Calculated properties

[SevenNet-0 (machine-learned potential)] monoclinic Mg₃N₂O₈ [P2₁/c]: shear modulus (VRH average) = 39.04 GPa, Young's modulus (Voigt–Reuss–Hill average) = 99.54 GPa, Poisson's ratio ν_H in the Hill approximation = 0.275, longitudinal sound velocity v_l (polycrystalline) = 6.910 km s⁻¹, transverse sound velocity v_t of the polycrystalline aggregate = 3.849 km s⁻¹, θ_D from elastic constants = 572.1 K
[PBEsol] trigonal ordered Sn₀.₃₇₅Ge₀.₆₂₅ [P3m1], (0001) biaxial strain, ε = +1%: cell parameter a = 4.283 Å, c lattice constant = 13.86 Å, crystal density = 5.427 g cm⁻³, average nearest-neighbor distance = 2.555 Å, d_min(Ge–first shell) = 2.462 Å, longest Ge–X distance (X = first-shell neighbor) = 2.636 Å
[HSE06] orthorhombic ordered Zr₀.₅Ti₀.₅O₂ [Cmmm], (100) biaxial strain, ε = -2.4%: calculated band gap = 3.67 eV; vs experimental value: unstrained Zr0.5Ti0.5O2 (alloy, Pbcn): band gap = 3.65 eV (diffuse reflectance at room temperature)
[PBEsol] alpha-Si3N4 [P31c], -1% uniaxial strain along [11-20]: E(ε) − E(0) = 1.142 meV per atom, uniaxial tensile stress (negative in compression) = -3.321 GPa
[LDA] orthorhombic MgSnO₂I₂ [Pmm2]: formation energy per atom = -1.84 eV/atom
[r2SCAN] Ga2AlAs3 [I-4m2]: electron effective mass m* = 0.08 m_e
[PBEsol] InAl3O6 [Cm], +1.6% biaxial strain in the (001) plane: longest In–X distance (X = first-shell neighbor) = 2.053 Å, perpendicular strain ε_⊥ along the (001) normal = -1.444 %
[MACE-MPA-0 (machine-learned potential)] trigonal TaVN₂ [P3̄m1]: lowest zone-center optical phonon frequency (negative if imaginary) = 109.8 cm⁻¹
[HSE06@PBE] orthorhombic HfSnO₄ [Cmmm], +1.2% strain applied along the [001] axis: calculated band gap = 4.12 eV
[PBEsol] FeRu [P4/mmm], +1% uniaxial strain along [100], other dimensions held (remark: doubtful; without LO-TO splitting): top zone-centre optical mode = 161 cm⁻¹
[rigid-ion Morse (force field)] tetragonal ordered SrZr₀.₅Ti₀.₅O₃ [P4/mmm]: average volume per atom = 13.2 Å³/atom
[PBEsol] rhombohedral CoNi₂Cu₂ [R3m]: magnetization M = 0.44 μB/atom